First-principles data

1. SnMoSe3Te (space group P3m1): DFT (LDA) (remark: doubtful: it includes the strain energy of another functional's geometry) E_form -0.28 eV per atom
2. CuNbO3 (space group R3c): SevenNet-0 (machine-learned potential) E_form -1.84 eV per atom
3. ZrSi3C2Ge2 (space group Cmm2): PET-OMAD-S (machine-learned potential) E_form 0.13 eV per atom
4. Fe3Si (space group Fm-3m): DFT (LDA) (remark: doubtful: it includes the strain energy of another functional's geometry) E_form -0.34 eV per atom [experiment: formation enthalpy -103 kJ/mol (at 298 K, by metal solution calorimetry)]
5. GeBi3SbS7 (space group P3m1): DFT-r2SCAN (remark: doubtful: it includes the strain energy of another functional's geometry) E_form -0.32 eV per atom
6. Ga3AlSb4 (space group R3m): PET-OMAD-S (machine-learned potential) E_form -0.12 eV per atom
7. FeRu (space group P4/nmm): MACE-MPA-0 (machine-learned potential) E_form 0.13 eV per atom
8. HgSiSb2 (space group R3m): PET-OMAD-S (machine-learned potential) E_form 0.23 eV per atom
9. MgZrN2 (space group R-3m): WC E_form -1.74 eV per atom
10. tungsten trisulfide (space group P6/mmm): DFT (LDA) E_form -0.23 eV per atom
11. tetragonal perovskite barium metaplumbate: DFT-r2SCAN E_form -1.95 eV per atom
12. In2GaAlS6 (space group P-6m2): PBE+D3 (remark: doubtful: it includes the strain energy of another functional's geometry) E_form -0.73 eV per atom
13. rocksalt boron phosphide: MACE-MPA-0 (machine-learned potential) E_form 0.61 eV per atom [experiment: BP (phase not stated): formation enthalpy -27.6 kcal/mol (298 K, crystalline, fluorine bomb calorimetry)]
14. ZrSiC2 (space group P3m1): DFT-PBE (remark: doubtful: it includes the strain energy of another functional's geometry) E_form -0.08 eV per atom
15. hafnium germanate (space group Cmmm): DFT (LDA) E_form -2.90 eV per atom
16. PtAg4 (space group Im-3m): DFT-PBE (remark: doubtful: it includes the strain energy of another functional's geometry) E_form 0.39 eV per atom
17. ordered AlP0.375As0.625 (space group Cm), Cm atomic arrangement with 46% mixed pairs: PET-MAD-S 1.6 (machine-learned potential) E_form -0.65 eV per atom
18. tetragonal barium carbide: PET-OMAD-S (machine-learned potential) E_form 0.17 eV per atom [experiment: formation enthalpy -74.9 kJ/mol (298.15 K)]
19. EuPt2NiGe2 (space group P63/mmc): PBE+U E_form -0.63 eV per atom
20. SiAl7 (space group P4/mmm): DFT-PBEsol E_form 0.03 eV per atom
21. InNa7O4 (space group C2/m): DFT-PBE E_form -0.92 eV per atom
22. tetragonal silver thiogallate: PBE+D3(BJ) (remark: doubtful: it includes the strain energy of another functional's geometry) E_form -0.57 eV per atom [experiment: formation enthalpy -302.8 kJ/mol (298 K, EMF)]
23. GeBi2S2Te2 (space group Imm2): MACE-MPA-0 (machine-learned potential) E_form -0.15 eV per atom
24. MgZn4S3Se2 (space group R3m): LAK (remark: doubtful: it includes the strain energy of another functional's geometry) E_form -1.12 eV per atom
25. ordered Sn0.25Ge0.375Si0.375 (space group Pm): DFT-r2SCAN E_form 0.12 eV per atom
26. CuAl2-type Ta2Ni (space group I4/mcm): LAK (remark: doubtful: it includes the strain energy of another functional's geometry) E_form -0.18 eV per atom
27. Hf2ZrNbTe8 (space group P-3m1): PBE+D3(BJ) E_form -0.72 eV per atom
28. AuCu5I6 (space group P3m1): MACE-MPA-0 (machine-learned potential) E_form -0.23 eV per atom
29. ReSTe (space group P-6m2): PBE+D3(BJ) E_form -0.06 eV per atom
30. Nb2CSi (space group R-3m): LAK (remark: doubtful: it includes the strain energy of another functional's geometry) E_form -0.39 eV per atom
31. ordered Hf0.8Zr0.2N (space group Immm): DFT-PBE E_form -1.70 eV per atom
32. PbSi7C8 (space group R3m): DFT-PBEsol E_form 0.06 eV per atom